Compound, Symmetry, System, Method, Remark, Result, experimental value
HfTiMoCo, F-43m, "(110) surface, 4.4 Å film", HSEsol, -, electronic density of states near the Fermi level (within about 0.2 eV) 0.979 states/eV per atom, -
Zr3MnAl3Si2, P-62m, "(10-10) surface, 17.0 Å film", DFT (r2SCAN), -, vacuum work function 3.63 eV, -
monoclinic V6C5, C2/m, "v(C)^0 center (site 1 of 3), 33-atom simulation cell, C-rich chemical potentials", DFT (PBEsol), -, formation energy 1.56 eV, -
Ge6SiC(010), Cm, 3.8 Å thick, optB88-vdW, -, EA 4.00 eV, -
FeCo4PdPt5Cu, Pm, -, MACE-MPA-0 (machine-learned potential), -, cell volume per atom 13.7 Å^3/atom, -
Sc4CuAg5, Cmmm, -, DFT (r2SCAN), -, cell volume per atom 18.6 Å^3/atom, -
Sc4TiO4Se4, C2/m, "(110) surface, 10.1 Å film", BEEF-vdW, -, EA 5.25 eV, -
Cd2HgSe2Te, Imm2, "S(Te) center, 1 out of 5", r²SCAN+D4, -, substitution energy E_sub -0.44 eV, -
La2RuNi3Si4, P-4m2, "Cu(Ru) center, 1 out of 4", AM05, doubtful: it includes the strain energy of another functional's geometry, substitution energy E_sub 0.85 eV, -
Bi4Sb2Se4Te5, Cm, "atomically thin sheet, 2L", HSE06+D3, doubtful, ionization potential 5.42 eV, -
USiSe, I4/mmm, "B(i)^0 center, 30-atom cell, chemical potentials of the pure elements", GAM, doubtful: it includes the strain energy of another functional's geometry, formation energy -0.61 eV, -
YPtGa4(110), Cmcm, 12.2 Å thick, PET-MAD-S 1.6 (machine-learned potential), -, surface energy per unit area 1.23 J/m2, -
ZrO2, Pca2_1, "Ag(Zr) center, 1 out of 8", DFT (r2SCAN), -, calculated max. energy gap near EF 3.009 eV; calculated highest occupied to lowest unoccupied eigenvalue gap 0.578 eV, ZrO2 (phase not stated): band gap = 5.8 eV (gate oxide)
TiCoSi, P-62m, "Ta(Ti) center, 1 out of 9", r²SCAN+SOC, -, substitution energy E_sub 0.49 eV, -
CsCo2Se2, I4/mmm, -, DFT (PBEsol), -, electronic density of states near the Fermi level (within about 0.4 eV) 0.852 states/eV per atom; spin polarization P close to the Fermi level 24.98 %; maximum local spin moment 0.783 μ_B, "ordered moment = 0.772 μB (single crystal, for Co, 10 K, single-crystal neutron diffraction)"
NiSe(110), P4_2/mnm, 9.1 Å thick, DFT (r2SCAN), -, surface energy per unit area 1.24 J/m2, -
chalcopyrite CuInSe2, I-42d, "Be substituting for Cu, 10% Be", hybrid DFT (HSE06), -, calculated max. energy gap near EF 0.782 eV; calculated highest occupied to lowest unoccupied eigenvalue gap 0.000 eV, "undoped CuInSe2 (chalcopyrite, I-42d): band gap = 1.0 eV (direct)"
La2PdCu3Ge4, P-4m2, "Pd(Cu)^0 center (5-fold site), supercell size: 30 atoms", DFT (r2SCAN), -, electronic density of states near the Fermi level (within about 0.4 eV) 0.418 states/eV per atom, -
MnFe4PtNi4(110), P4mm, 7.2 Å thick, DFT (PBEsol), -, nearest-neighbor distance averaged over all atoms 2.445 angstrom; slab thickness between the outermost nuclei 6.193 angstrom; shortest nearest-neighbor distance 2.395 angstrom, -
tetragonal ZnV2O4, -, "Cd(Zn) center, 1 out of 4", DFT (r2SCAN), not the ground state, a 5.998 angstrom; c 8.391 angstrom; average distance from the dopant site to its 4 nearest neighbors 2.129 angstrom; volumetric strain based on volume per atom 2.740 %, -
alpha-Cu3V2O8, P-1, "Te(V) center, 1 out of 4", B3PW91, "doubtful: the moment doesn't fit the electron count, so bands are partly filled on this k-mesh", calculated max. energy gap near EF 1.819 eV; calculated highest occupied to lowest unoccupied eigenvalue gap 0.000 eV; net spin magnetisation per cell 4 μ_B; maximum local spin moment 0.732 μ_B, "undoped Cu3V2O8 (P-1): band gap = 2.18 eV (powder, diffuse reflectance)"
NaMnBi, P4/nmm, "V(Bi)^0 center, supercell size: 24 atoms", DFT (r2SCAN), doubtful, net spin magnetisation per cell 0.333 μ_B; maximum local spin moment 4.095 μ_B, -
CaAg2GeF8, Cmmm, "(010) surface, 3.8 Å film", hybrid DFT (HSE06), -, EA 3.49 eV, -
Hg6Cd2Se3STe4, Pm, -, DFT (r2SCAN), -, formation energy from the elements -0.31 eV/atom, -